Calculations on In5ScSb2Te4 (P1, #1) with r2SCAN yield a density of 6.433 g/cm³, a mean distance to the nearest neighbour of 2.997 Å, a lattice constant a of 7.565 Å, a lattice constant b of 7.571 Å, a lattice constant c of 7.587 Å and a mean distance from Sc to its 6 nearest neighbours of 2.993 Å.
Calculations on substitutional Li on the Zn site (site 3 of 3) in ordered Mg0.25Zn0.75S0.75Te0.25 (Pm, #6) (8.33% Li substitution) with r2SCAN (remark: doubtful) yield a net spin moment of the cell of 0.333 μB and a largest spin moment on one atom of 0.067 μB.
Calculations on a (10-10) slab of intermetallic YAgSn (P63mc, #186) (d_slab = 4.0 Å) with HSE06 (remark: doubtful: it includes the strain energy of another functional's geometry) yield a surface energy of 1.2 J/m².
Calculations on ZnGeO3 (Pnma) with r²SCAN+SOC yield a calculated smallest direct gap of 2.800 eV.
Calculations on V2PbSrBaO8 (R3m, #160) with HSE06 (remark: doubtful: the cell and its end members may not have kept one structure) yield an energy of mixing from Ba2SrV2O8 and SrPb2V2O8 in the R-3m structure of -2.374 meV/atom.
Calculations on a neutral Al-on-Sr antisite in SrAl (Cmcm) (32-atom cell) with r²SCAN+SOC yield a density of states within about 0.4 eV of the Fermi level of 0.595 states/eV per atom.
Calculations on intermetallic YAu6Al (C2/m, #12) with HSE06 yield a density of states within about 0.4 eV of the Fermi level of 0.247 states/eV per atom.
With vdW-DF2, we obtain for a sheet of TaWS3Se (Pm) (3 layers) a cleavage energy of 0.3 J/m².
Calculations on intermetallic BaIn (Cmcm, #63) with PBEsol yield a density of states within about 0.2 eV of the Fermi level of 0.412 states/eV per atom.
With HSE06, we obtain for a (100) slab of Zn3SSeTe (Imm2, #44) (d_slab = 8.1 Å) a mean distance to the nearest neighbour of 2.398 Å, a distance between the film's outermost nuclei of 6.534 Å and a shortest distance between two atoms of 2.296 Å.
In experiments on GaSe (P63/mmc), the band gap is 1.98 eV (295 K, optical absorption). With DD-RSH-CAM, we obtain for β-GaSe (P63/mmc, #194) a calculated widest gap near the Fermi level of 2.199 eV and a calculated gap between filled and empty levels of 2.199 eV.
With r2SCAN, we obtain for neutral interstitial S in SnPb2S2Te (P3m1, #156) (supercell size: 36 atoms, reference: pure elements) (remark: doubtful: the cell's symmetry or starting geometry may have kept it from a lower structure) a defect formation energy of 0.4 eV.
Calculations on a neutral Co-on-Ti antisite in intermetallic TiCo2Cu (P4/mmm, #123) (supercell size: 32 atoms, reference: pure elements) with PBEsol yield a defect formation energy of 2.0 eV.
Calculations on substitutional Se on the P site (site 2 of 3) in In7P3As3Sb (Imm2, #44) (substituted fraction x = 1/6) with r²SCAN+SOC (remark: doubtful: it includes the strain energy of another functional's geometry) yield a substitution energy of 0.2 eV.
With r²SCAN+SOC, we obtain for tantalum palladium silicide (Ta9Pd26Si) (I4/mmm, #139) a density of states within about 0.4 eV of the Fermi level of 0.377 states/eV per atom.
Calculations on lanthanum antimonide (La3Sb) (Pm-3m, #221) with HISS yield a density of states within about 0.4 eV of the Fermi level of 0.942 states/eV per atom.